Calculated properties

Zn2InPN4 (space group #31) | HSE06 | calculated minimum direct band gap: 2.85 eV | crystallographic density Dx: 6.00 g/cm³ | E_hull (compound itself excluded from the hull): -4 meV per atom
chalcopyrite CdSiAs2 (space group I-42d) | HSE06 | calculated minimum direct band gap: 1.52 eV [observed: band gap = 1.6 eV]
BiInS (space group C2/m) | HSE06 | calculated minimum direct band gap: 0.82 eV
α-NbO2 (space group #88) | r2SCANh | calculated minimum direct band gap: 1.48 eV | calculated fundamental gap including spin–orbit effects: 1.38 eV | crystallographic density Dx: 5.92 g/cm³ | E_hull (compound itself excluded from the hull): -28 meV per atom [observed: band gap = 0.88 eV, density = 5.9 g/cm³ (single crystal, 293 K)]
ZnBeGe2N4 (space group #7) | HSE06 | calculated minimum direct band gap: 3.99 eV | calculated fundamental gap including spin–orbit effects: 3.99 eV
NiNbO4 (space group I41md) | HSE06 | calculated minimum direct band gap: 2.14 eV
Li2SnSe3 (space group #9) | r2SCANh | calculated minimum direct band gap: 2.26 eV | calculated fundamental gap including spin–orbit effects: 2.19 eV | crystallographic density Dx: 3.99 g/cm³ | E_hull (compound itself excluded from the hull): -20 meV per atom [observed: Li2SnSe3 (monoclinic): density = 4.078 g/cm³ (single crystal, calculated from X-ray cell)]
Ca5CrN5 (space group #12) | HSE06 | calculated minimum direct band gap: 0.78 eV
La2S3 (space group P21/m) | r2SCAN | calculated minimum direct band gap: 1.60 eV [observed: La2S3 (γ, Th3P4-defect structure, I-43d): optical gap = 2.8 eV]
Mg2HgZn2S5 (space group #119) | HSE06 | calculated minimum direct band gap: 2.72 eV
rhombohedral MoS2 | HSE06 | calculated minimum direct band gap: 2.14 eV
SrGa2B2O7 (space group #63) | HSE06 | calculated minimum direct band gap: 6.11 eV
chalcopyrite LiInSe2 | HSE06 | calculated minimum direct band gap: 2.58 eV | calculated fundamental gap including spin–orbit effects: 2.46 eV | crystallographic density Dx: 4.41 g/cm³ | E_hull (compound itself excluded from the hull): -83 meV per atom [observed: LiInSe2 (Pna21): band gap = 2.85 eV; LiInSe2 (orthorhombic, Pna21): band gap = 2.86 eV (direct), density = 4.47 g/cm³]
Y2ScN3 (space group P-3m1) | HSE06 | calculated minimum direct band gap: 1.63 eV | crystallographic density Dx: 5.45 g/cm³ | E_hull (compound itself excluded from the hull): 52 meV per atom
LaBS3 (space group #33) | HSE06 | calculated minimum direct band gap: 3.50 eV | calculated fundamental gap including spin–orbit effects: 3.46 eV [observed: band gap = 2.9 eV (powder, diffuse reflectance), band gap = 3.18 eV]
CaMn2F6 (space group P42/mnm) | r2SCAN+U | calculated minimum direct band gap: 4.34 eV
CaSc2Se4 (space group Fd-3m) | HSE06 | calculated minimum direct band gap: 2.62 eV
Gd2ReO5 (space group #85) | HSE06 | calculated minimum direct band gap: 2.05 eV
CaCd2ZnSe4 (space group #82) | HSE06 | calculated minimum direct band gap: 2.32 eV
rhombohedral GdCr3(BO3)4 | r2SCAN+U | calculated minimum direct band gap: 3.24 eV
MgGaF5 (space group #15) | r2SCAN0 | calculated minimum direct band gap: 9.65 eV | crystallographic density Dx: 3.85 g/cm³ | E_hull (compound itself excluded from the hull): 70 meV per atom
double perovskite Ca3WO6 | HSE06 | calculated minimum direct band gap: 4.98 eV | crystallographic density Dx: 5.17 g/cm³ | E_hull (compound itself excluded from the hull): 21 meV per atom
AgMg2GaSe4 (space group I-42m) | HSE06 | calculated minimum direct band gap: 2.53 eV
RbAg2AsO4 (space group #121) | HSE06 | calculated minimum direct band gap: 2.83 eV
CdSb2 (space group #98) | r2SCAN+rVV10 | calculated minimum direct band gap: 0.53 eV
double perovskite Ba2LuNbO6 | HSE06 | calculated minimum direct band gap: 4.53 eV
Ba2(CN2)F2 (space group #64) | HSE06 | calculated minimum direct band gap: 4.70 eV
Sr2ZnIrO6 (space group #87) | HSE06 | calculated minimum direct band gap: 2.03 eV
β-SrNH | HSE06 | calculated minimum direct band gap: 3.14 eV
Mo3Sb2O12 (space group #14) | HSE06 | calculated minimum direct band gap: 3.87 eV | calculated fundamental gap including spin–orbit effects: 3.83 eV | crystallographic density Dx: 4.63 g/cm³ | E_hull (compound itself excluded from the hull): 5 meV per atom
Ag2TeS3 (space group #9) | HSE06 | calculated minimum direct band gap: 1.67 eV
Cu2Ga2TeS3 (space group #5) | HSE06 | calculated minimum direct band gap: 1.77 eV